Ba<sub>2</sub>Cu<sub>13</sub>Sc<sub>2</sub> (P-3m1), substrate: sapphire(0001) by r²SCAN => misfit strain for the best simple match to sapphire(0001) 1.1 %, ε<sub>misfit</sub> (best symmetry-preserving match on α-Al₂O₃(0001)) 1.1 %, in-plane strain ε at the optimal simple symmetry-retaining epitaxial match with sapphire(0001) 1.1 %, smallest supercell area matching sapphire(0001) to within 2% 20 Å²
Sr2HI2 (R3m) by rev-vdW-DF2 => formation enthalpy -1.09 eV atom⁻¹
AlCuI<sub>4</sub> (I-4) by r²SCAN+rVV10 => net spin moment 0.00 Bohr magnetons per atom
LaNiSi (Cmce), (111) facet, no spin by r²SCAN+rVV10 => surface energy 1.43 J m-2
Ag<sub>3</sub>NbTe<sub>4</sub> (P-43m), start: HSE06 by GW (G0W0@HSE06) => theoretical energy band gap 1.94 eV
LaPt3Be2 (P6/mmm) by r²SCAN => formation enthalpy -1.02 eV atom⁻¹
Hf<sub>4</sub>NaP<sub>5</sub> (C2/m), (201) facet by r²SCAN => surface energy 0.91 J m-2
CsF<sub>2</sub>Tl (P2<sub>1</sub>/m), (100) facet by r²SCAN+rVV10 => surface energy 0.27 J m-2
complex of one Sr impurity and an adjacent vacancy (CN = 4 vacant site) in polar-phase HfO<sub>2</sub> with Δμ(O) = −2 eV by our DFT code (r²SCAN, Freysoldt) => thermal trap depth of the first electron 1.63 eV, ionic relaxation energy for the first excess electron 1.09 eV, defect correlation energy U 0.480 eV, E<sub>b</sub> 1.82 eV
LaPt<sub>2</sub>Sn<sub>2</sub> (P4/nmm), (103) facet by r²SCAN => surface energy 1.02 J m-2
Mo<sub>2</sub>N<sub>3</sub>Sr (P-6m2) by r²SCAN+rVV10 => atomic volume 11.4 Å³/atom
InLu<sub>3</sub>Pt<sub>2</sub>Y<sub>2</sub> (I-42m) by r²SCAN => calculated density 10.06 g/cc, energy above the lowest-energy combination of other phases 43 meV/atom, energy of cohesion 5.28 eV atom⁻¹, electronic DOS g(E<sub>F</sub>) 1.00 per eV per atom
Cl–Si–O–Si(O)–H dimers by GGA-PBE => destabilization energy from strain and crowding 0.82 eV per dimer
Cl<sub>3</sub>Gd (P6<sub>3</sub>/m) by r²SCAN => elongation of the Wulff shape 3.05, flatness of the equilibrium crystal shape 1, mean surface energy of the equilibrium morphology 0.16 J m-2, ΔE<sub>f</sub> (5 nm particle) -2.566 eV atom⁻¹, sphericity (Wulff construction) 0.80, {0001} Wulff area fraction 0.0 %
BiCd2O2(PO4) (Pnma) by a hybrid's calculation of manganese's light (HSE06 ΔSCF on r²SCAN+U's structure, scaled to measurement) => E<sub>em</sub>(Mn²⁺) 1.52 eV
CsAsO3 (R-3) by vdW-DF3-opt2 => net spin moment 0.00 Bohr magnetons per atom
H3C–Si(O)(O)–Si–NH2 dimers at −1.5% strain by r²SCAN ΔSCF with a full core hole => shift in 2p binding energy of the Si atom on the right 0.75 eV
SnS with Na impurities at 10^19.95 cm⁻³, grown at 375 °C under conditions corresponding to 1 on a scale from anion-poor (0) to anion-rich (1) by VASP (PBEsol with hybrid band edges) (remark: in holes, at the solubility limit) => doping limit in cm⁻³ (log10) 19.94
B<sub>2</sub>O<sub>4</sub>Zn (Pc) by r²SCAN => formation enthalpy -2.30 eV atom⁻¹
InTe-II by GGA-PBE => atomic volume 31.1 Å³/atom [expt.: volume = 29.22 Å³/atom (diffraction)]
NiPtGe (P4/nmm), (001) surface, no spin by r²SCAN => surface energy 1.35 J m-2
Al<sub>4</sub>HoLa (P6/mmm) by r²SCAN => atomic volume 22.4 Å³/atom
CsY2CuS4 (Cmcm) by the study of doping limits (r²SCAN, against HSE06's band edges) => Fermi-level limit for hole doping, measured upward from the top of the valence band -0.38 eV, n-type dopability limit below the conduction-band minimum (CBM) 0.25 eV
Sb solute in Ag under −1.4 GPa at T = 415 °C by PBEsol barriers and modes in the five-frequency model (remark: positive pressure is hydrostatic tension) => log₁₀ solute diffusivity (cm²/s) -14.24